First-principles data

1. HfZrTi₂N₄ (I4̄m2), vanadium substituting for Ti (site 1 of 2), 1/8 substitution: GGA-PBEsol lattice constant a 4.389 Å, lattice constant c 8.729 Å, mean distance from the doped site to its 6 nearest neighbours 2.175 Å, change in volume per atom -0.377 %
2. hexagonal ZnSe, biaxially strained by +2% in the (0001) plane: GGA-PBE lattice constant a 4.131 Å, lattice constant c 6.580 Å; vs lab value: unstrained ZnSe (wurtzite, P63mc): a = 4.01, c = 6.54 Å
3. 4H-Ge (P6₃/mmc), Sb_Ge defect (site 2 of 2), 1/32 substitution: GGA-PBEsol lattice constant a 4.055 Å, lattice constant c 13.19 Å, mean distance from the doped site to its 4 nearest neighbours 2.642 Å, change in volume per atom 2.085 %
4. Sr₂Ag₂AsPb (P6̄m2): GGA-PBE lattice constant a 4.708 Å, lattice constant c 8.969 Å, density 6.491 g/cm³, mean distance to the nearest neighbour 2.952 Å, shortest distance between two atoms 2.718 Å
5. BaSrTa₂O₆ (P4/mmm), N_O defect (site 1 of 3), 1/24 substitution: r²SCAN lattice constant a 4.054 Å, lattice constant c 8.161 Å, mean distance from the doped site to its 2 nearest neighbours 1.952 Å, change in volume per atom 0.107 %
6. dolomite-type BaB2TiO6 (R-3): GGA-PBEsol lattice constant a 5.041 Å, lattice constant c 16.33 Å; vs lab value: a = 5.026, c = 16.397 Å (single crystal, single-crystal X-ray diffraction)
7. 2H-Si, Ge_Si defect, -1.5% (0001) epitaxial strain, dopant fraction 1/36: GGA-PBEsol lattice constant a 3.769 Å, lattice constant c 6.372 Å, mean distance from the doped site to its 4 nearest neighbours 2.368 Å, change in volume per atom 0.134 %
8. LiAuO (I4/mmm): GGA-PBE lattice constant a 9.191 Å, lattice constant c 3.937 Å
9. calcite-type AlBO₃, Si_B defect, 1/8 substitution: r²SCAN lattice constant a 4.508 Å, lattice constant c 13.83 Å, mean distance from the doped site to its 3 nearest neighbours 1.634 Å, change in volume per atom 2.485 %
10. kesterite Cu2ZnSnSe4 (I-4): GGA-PBEsol lattice constant a 5.672 Å, lattice constant c 11.30 Å; vs lab value: a = 5.682 Å (powder XRD)
11. Ge₃Si₃C₂ (P3m1): r²SCAN lattice constant a 3.543 Å, lattice constant c 11.85 Å
12. ScAu2 (I4/mmm), Mg substituting for Sc, 1 in 9: GGA-PBEsol lattice constant a 3.499 Å, lattice constant c 8.691 Å, mean distance from the doped site to its 10 nearest neighbours 2.870 Å, change in volume per atom -0.251 %
13. K₂NbBiO₆ (Fm3̄m), Mo_Nb defect, 1/4 substitution: GGA-PBE lattice constant a 8.279 Å, mean distance from the doped site to its 6 nearest neighbours 1.930 Å, change in volume per atom 1.115 %
14. PdSe2 (Pa-3), Cu substituting for Pd, 25% Cu: LDA lattice constant a 6.075 Å, mean distance from the doped site to its 6 nearest neighbours 2.514 Å, change in volume per atom -1.413 %
15. Sn₂S₃Te (Imm2): GGA-PBE lattice constant a 7.386 Å, lattice constant b 8.019 Å, lattice constant c 10.96 Å, density 4.719 g/cm³, mean distance to the nearest neighbour 2.659 Å, shortest distance between two atoms 2.591 Å
16. WMoSi4, (100) film, about 8 Å thick ({001} on the underlying tetragonal axes): GGA-PBEsol lattice constant a 3.198 Å, lattice constant b 6.396 Å, mean distance to the nearest neighbour 2.533 Å, height between the outermost atoms 6.308 Å